Calculated properties

Compound & Space group & Theory & Bulk modulus [GPa] & measured \\
\hline
gamma-Ni31Si12 & - & DFT-PBEsol & 226 & - \\
rocksalt rubidium bromide & Fm-3m & MS2 & 14 & bulk modulus = 13.8 GPa \\
CdSb-type zinc monoantimonide & - & vdW-DF3-opt2 & 51 & bulk modulus = 54.75 GPa (single crystal, 300 K, Hill average of ultrasonic elastic constants) \\
Al2SiO4(OH)2 & Pnma & BLYP & 140 & - \\